formula, symmetry, case, theory, volume [Å³ per atom], lab value
In6As5N, P31m, +1% biaxial strain in the (10-10) plane, r2SCAN+D4, 25.9, -
Cu3Au-type ZrPt3, -, -0.75% biaxial strain in the (001) plane, LDA, 15.5, unstrained ZrPt3 (Pm-3m): volume = 15.88 Å³/atom (diffraction)
AgCuCdSiTe4, "I-4, tetragonal", -1% biaxial strain in the (110) plane, r2SCAN+SOC, 29.4, -
PtAl7, "Fmmm, orthorhombic", -, r2SCAN, 15.3, -
AgAlSe2, P42/m, -, MACE-MPA-0 (machine-learned potential), 32.1, AgAlSe2 (I-42d): volume = 23.83 Å³/atom (diffraction)
TaV2SiC4, "P3m1, trigonal", -2% biaxial strain in the (10-10) plane, r2SCAN+SOC, 11.5, -
Pd3FeCu2, "P4/mmm, tetragonal", -, r2SCAN, 13.5, -
NbB4, "Immm, orthorhombic", -, MS-PBEl, 9.1, -
TaNbGe, Fmmm, +1% uniaxial strain along [001], r2SCAN+D3(BJ)+SOC, 16.7, -
AsSeBr, "P3m1, trigonal", -, r2SCAN+D3(BJ), 25.7, -
LaPd2B2C, "I4/mmm, tetragonal", -, PET-MAD-S 1.6 (machine-learned potential), 13.4, -
CuSiNS, "P6_3mc, hexagonal", -, BEEF-vdW, 20.9, -
Lu2Cu2S2TeSe, Cm, -, GAM, 24.5, -
RbLiBr2, Immm, at 1.5 GPa, WC, 28.6, RbLiBr2 (Cmcm) at ambient pressure: volume = 31.56 Å³/atom (diffraction)
Zn4SiGeO8, "F-43m, cubic", -, PBEsol, 10.0, -
HfAlC2, "P4/mmm, tetragonal", -, SCAN, 11.2, -